{"compound": "CdHgAsCl", "space_group": "P3m1", "method": "AM05", "electronic density of states near the Fermi level (within about 0.2 eV) [states/eV per atom]": 0.164, "Fermi velocity averaged over the Fermi surface [10⁵ m/s]": 3.246}
{"compound": "GeSb2S4", "space_group": "I-4m2, #119", "method": "AM05", "V/N [A^3/atom]": 22.6}
{"compound": "β-V2N", "space_group": "P-31m, #162", "method": "r2SCAN meta-GGA", "electronic density of states near the Fermi level (within about 0.2 eV) [states/eV per atom]": 0.506}
{"compound": "LiO2", "space_group": "Fd-3m, #227", "method": "WC", "ΔHf [eV per atom]": 0.21}
{"compound": "ZrTi2Nb2N5", "space_group": "R3m", "method": "DFT (PBE)", "V/N [A^3/atom]": 10.6}
{"compound": "SrAl2ZrO6", "space_group": "P4/mmm", "method": "SCAN", "computed minimum direct band gap [eV]": 2.770}
{"compound": "NbMoS4", "system": "two-dimensional (2D) nanosheet, in-plane uniaxial ε = -0.75%, ⊥ shortest lattice translation", "method": "PET-MAD-S 1.6 (machine-learned potential)", "strain-induced change in total energy [meV atom⁻¹]": 0.481, "σ2D (uniaxial, tensile positive) [N/m]": -0.663}
{"compound": "ZrSi5N8", "space_group": "I-4, #82", "method": "PET-MAD-S 1.6 (machine-learned potential)", "ΔHf [eV per atom]": -1.16}
{"compound": "HfGeSi2O8", "space_group": "P3m1, #156", "system": "at a pressure of 3 GPa", "method": "BLYP", "average electron effective mass [m_e]": 0.75}
{"compound": "ordered Ga0.5Al0.5N", "space_group": "P3m1, #156", "method": "DFT (PBE)", "V/N [A^3/atom]": 11.2}
{"compound": "YIn2AlO6", "space_group": "R3, #146", "system": "under uniaxial strain of +0.8% in the [0001] direction", "method": "AM05", "computed minimum direct band gap [eV]": 2.451}
{"compound": "cubic perovskite PbSnO3", "system": "using the CaSnO3 cell parameters", "measured": "unstrained PbSnO3 (Fd-3m): band gap 2.8 eV (powder, UV-vis diffuse reflectance)", "method": "GW (G₀W₀@PBE)", "computed band gap [eV]": 3.24}
{"compound": "ZnGeN2", "space_group": "R3m, #160", "method": "PET-OMAD-S (machine-learned potential)", "wavenumber of the lowest-lying optical phonon at the Brillouin zone centre (negative if imaginary) [1/cm]": 120.0}
{"compound": "ordered Sn0.5Ge0.25Si0.25", "space_group": "P-4m2, #115", "system": "under biaxial strain of -0.5% in the (001) plane", "method": "GFN1-xTB (tight binding)", "wavenumber of the lowest-lying optical phonon at the Brillouin zone centre (negative if imaginary) [1/cm]": 18.23}
{"compound": "Co3Au3Sn2", "space_group": "R3m, #160", "system": "at a pressure of 4 GPa", "method": "PET-OMat-S (machine-learned potential)", "V/N [A^3/atom]": 17.0}
{"compound": "Co3NiSi8", "space_group": "Cmmm", "system": "+0.8% biaxial strain in the (001) plane", "method": "DFT (PBEsol)", "electronic density of states near the Fermi level (within about 0.4 eV) [states/eV per atom]": 0.263, "strain-induced change in total energy [meV atom⁻¹]": 1.695, "average in-plane normal stress (+ tensile, − compressive) [GPa]": 2.642}
{"compound": "Sr2Hf2SiCl5", "space_group": "Immm", "system": "-0.5% biaxial strain in the (010) plane", "method": "DFT (PBE)", "remark": "doubtful", "electronic density of states near the Fermi level (within about 0.2 eV) [states/eV per atom]": 0.228}
{"compound": "LiGaAsCl", "space_group": "I212121", "system": "at 6 GPa", "method": "HSE06@PBE", "computed minimum direct band gap [eV]": 1.675}
{"compound": "TiSSe", "system": "sheet, -2.4% uniaxial strain in its plane, at right angles to a shortest lattice vector", "method": "DFT (PBEsol)", "E_vac − EF [eV]": 5.51}
{"compound": "Sr2NbTiO6", "space_group": "P4/mmm, #123", "method": "DFT (PBE)", "remark": "doubtful: it includes the strain energy of another functional's geometry", "ΔHf [eV per atom]": -2.98}
{"compound": "TiSiO4", "space_group": "P-6m2, #187", "system": "under uniaxial strain of +2% in the [1-100] direction", "method": "rigid-ion Morse (force field)", "strain-induced change in total energy [meV atom⁻¹]": 2.440, "uniaxial stress (tension positive) [GPa]": 1.996}
{"compound": "Mo", "space_group": "Im-3m", "method": "LDA+SOC", "electronic density of states near the Fermi level (within about 0.2 eV) [states/eV per atom]": 0.633, "Fermi velocity averaged over the Fermi surface [10⁵ m/s]": 7.699}
{"compound": "Lu2FeGa8", "space_group": "P4/mmm, #123", "method": "PET-OMat-S (machine-learned potential)", "ΔHf [eV per atom]": -0.41}
{"compound": "Sr2MnFeO6", "space_group": "P4/mmm, #123", "system": "under biaxial strain of +0.75% in the (001) plane", "method": "DFT (PBEsol)", "net spin moment [μ_B/atom]": 0.66}